r²SCAN gives La2MnCo3P4 (space group P-4m2, #115) (on the lattice of La2MnIr3P4) a magnetic moment of 0.51 μB/atom. M11 gives BaB2O4 (space group R3c) (+2% uniaxial strain along [0001]) a theoretical smallest direct gap of 11.66 eV. GGA-PBEsol gives Zr2Ru3PdSi2Ge (space group Amm2, #38) a volume of 15.2 Å³/atom. GGA-PBEsol predicts that Pt2Cu3Au3 (space group P2/m) has a volume of 14.6 Å³/atom. EAM (force field) gives Ti4AgAl5 (space group P4/mmm, #123) a bulk modulus of 72 GPa. MEAM (force field) gives FePt (space group R-3m, #166) a volume of 13.5 Å³/atom. In the lab, FePt (P4/mmm) shows a volume of 13.80 Å³/atom (diffraction). r²SCAN gives BaBiF6 (space group R-3m, #166) a density of states within about 0.2 eV of the Fermi level of 0.456 states/eV per atom. PET-OMat-S (machine-learned potential) predicts that Mg4Pt3In (space group P4/mmm, #123) (remark: without LO-TO splitting) has a highest zone-center phonon of 309 cm-1. r²SCAN gives Sc5Ga3 (space group P6_3/mcm, #193) a density of 4.284 g/cm³, a mean distance to the nearest neighbour of 2.830 Å, a lattice constant a of 8.083 Å, a lattice constant c of 5.946 Å and a mean distance from the Sc site to its first shell of neighbours of 2.883 Å. Experimentally, Sc5Ga3 (P63/mcm) has a = 8.067, c = 6.036 Å (Si3Mn5 type). DFT-LDA gives Fe2NiAl3 (space group P4/mmm) a formation energy of -0.52 eV/atom. r²SCAN predicts that Li7In (space group P-1) has a density of 1.753 g/cm³, a mean distance to the nearest neighbour of 2.887 Å, a lattice constant a of 5.184 Å, a lattice constant b of 5.249 Å, a lattice constant c of 5.991 Å and a mean distance from the In site to its 12 nearest neighbours of 2.972 Å. r²SCAN gives In2GaAs3 (space group C2/m) (+2% biaxial strain in the (001) plane, other dimensions held) a density of states within about 0.4 eV of the Fermi level of 0.324 states/eV per atom, an energy relative to the unstrained cell of 8.218 meV/atom and a mean in-plane stress, positive in tension of 2.821 GPa. HSE gives perovskite CdTiO3 (space group Pnma, #62) a theoretical band gap of 3.75 eV. In experiments on CdTiO3 (Pnma), the band gap is 2.8 eV (powder, diffuse reflectance). GGA-PBEsol gives Mg2LaSmCu4 (space group P-6m2, #187) (-1% uniaxial strain along [0001]) a lattice constant a of 4.587 Å, a lattice constant c of 8.553 Å, a density of 6.309 g/cm³, a mean distance to the nearest neighbour of 2.774 Å, a shortest distance from Sm to its first shell of neighbours of 2.834 Å and a longest distance from Sm to its first shell of neighbours of 3.356 Å. SevenNet-0 (machine-learned potential) predicts that TlInF6 (space group R-3) has a bulk modulus of 19 GPa. GGA-PBEsol predicts that AuAsSe4 (space group C2/c) has a formation energy of 0.06 eV/atom.